Sr2NCl [R-3m, #166], -1.5% (0001) biaxial strain
functional: PBE
lattice parameter a: 3.856 Å
length of lattice vector c: 21.51 Å
mass per unit volume: 4.041 g/cc
average nearest-neighbor distance: 2.744 Å
shortest N–neighbor distance in the first coordination shell: 2.610 Å
longest center-to-vertex distance in the N coordination polyhedron: 2.610 Å
experiment: unstrained Sr2NCl (R-3m): a = 3.889, c = 20.898 Å (powder diffraction)

CaNa2ZrS4 [Pc]
functional: PBE
remark: doubtful: it includes the strain energy of another functional's geometry
E_form: -1.5 eV atom⁻¹

orthorhombic BaBr2 [Pnma]
functional: PET-OMat-S (machine-learned potential)
volume: 36 Å³/atom
experiment: volume = 33.90 Å³/atom (diffraction)

ordered Sn0.5Ge0.5S [Cc, #9]
functional: rev-vdW-DF2
E_form: -0.5 eV atom⁻¹

SnMg3O4 [Cmmm, #65], with the lattice vectors of Mg3ZnO4
functional: MACE-MPA-0 (machine-learned potential)
remark: without LO-TO splitting
ω_max(Γ): 671 cm^-1

SnCu2Ag [P-6m2, #187]
functional: PET-OMat-S (machine-learned potential)
E_form: 0.2 eV atom⁻¹

Zr2TiS6, nanosheet, in-plane uniaxial ε = +1.2%, ⊥ shortest lattice translation
functional: r2SCAN
valence band maximum below the vacuum level: 6.5 eV

cubic TaC, +0.75% axial strain in the [111] direction
functional: PET-OMAD-S (machine-learned potential)
volume: 11 Å³/atom
experiment: unstrained TaC (Fm-3m): volume = 11.04 Å³/atom (diffraction)